Simulation summary

[SevenNet-0 (machine-learned potential)] PbCdK2O4 in I-42m: volume = 20.6 A^3/atom
[PET-OMAD-S+D3(BJ) (machine-learned potential)] AlB2N2P in I-4m2, uniaxial strain ε = +3% along [110]: volume = 9.3 A^3/atom
[SevenNet-0 (machine-learned potential)] WTi2 in I4/mmm: volume = 16.1 A^3/atom
[mBEEF] CuLa2Si in Pmm2: volume = 23.7 A^3/atom
[PET-OMAD-S (machine-learned potential)] Al5PtTi in P4/mmm: volume = 16.2 A^3/atom
[DFT (r2SCAN)] Al3AgTi4 in Pmmm: volume = 16.2 A^3/atom
[PET-MAD-S 1.6 (machine-learned potential)] SnCa2P2 in Cmc21: volume = 24.5 A^3/atom
[DFT (r2SCAN)] Cd2HgS3 in I-4m2: volume = 25.7 A^3/atom
[DFT (r2SCAN)] CsKSe in F-43m: volume = 44.8 A^3/atom
[r2SCAN+D3(BJ)] SbO2At in Cmcm, biaxially strained by +1% in the (001) plane: volume = 20.5 A^3/atom
[DFT (PBEsol)] VRh in P4/mmm: volume = 13.2 A^3/atom [experiment: volume = 13.58 Å³/atom (diffraction)]
[rVV10] In2Sb2Te3SSe2 in Pm: volume = 33.3 A^3/atom
[MACE-MPA-0 (machine-learned potential)] CdMgO2 in R3m, at 4 GPa: volume = 14.0 A^3/atom
[BEEF-vdW] CuV3Ta2 in R-3m: volume = 14.9 A^3/atom
[PET-OMat-S (machine-learned potential)] CaAuZn3 in I4mm: volume = 20.0 A^3/atom
[DFT (r2SCAN)] SrLu2S2H4 in I4/mmm, +1% uniaxial strain along [100]: volume = 14.6 A^3/atom
[HSE12s] L12 TiIr3 in Pm-3m: volume = 14.0 A^3/atom [experiment: volume = 14.21 Å³/atom (diffraction)]
[hybrid DFT (HSE06)] GeSn9 in R3m, biaxially strained by +1.5% in the (0001) plane: volume = 34.7 A^3/atom
[PET-MAD-S 1.6+D3(BJ) (machine-learned potential)] AsSCl in P3m1: volume = 22.3 A^3/atom
[MACE-MPA-0 (machine-learned potential)] Cu2Lu2STe3 in C2: volume = 25.3 A^3/atom
[DFT (PBEsol)] SrAl4O7 in C2/c, -1% uniaxial strain along [010]: volume = 13.0 A^3/atom [experiment: unstrained SrAl4O7 (C2/c): volume = 13.03 Å³/atom (diffraction)]
[DFT (PBEsol)] MgGa2SnAs4 in I-42m: volume = 25.0 A^3/atom
[hybrid DFT (HSE06)] SnSi3 in Pmmn: volume = 23.3 A^3/atom
[PET-OMat-S (machine-learned potential)] Pb3Mg2 in R-3m: volume = 28.1 A^3/atom
[DFT (PBEsol)] Sn2GeSe3 in P3m1, biaxially strained by +1.6% in the (11-20) plane: volume = 25.3 A^3/atom
[PET-MAD-S 1.6 (machine-learned potential)] Ti5InAl4 in P4/mmm: volume = 16.7 A^3/atom
[r2SCAN+D3(BJ)] In2SSe2 in R-3m: volume = 24.5 A^3/atom
[PET-OMAD-S (machine-learned potential)] B2 VRu in Pm-3m: volume = 13.1 A^3/atom [experiment: volume = 13.50 Å³/atom (diffraction)]
[DFT (PBEsol)] Ba2Bi2O2Te3 in C2/m: volume = 29.3 A^3/atom
[rVV10] PtTaS3Se in P3m1: volume = 20.7 A^3/atom
[DFT (LDA)] Zn2AgZr3 in P4mm (remark: doubtful: it relaxed to a cell whose proportions differ from the given one's by over 8%): volume = 17.7 A^3/atom
[hybrid DFT (HSE06)] TaNbMo8 in P-1: volume = 15.8 A^3/atom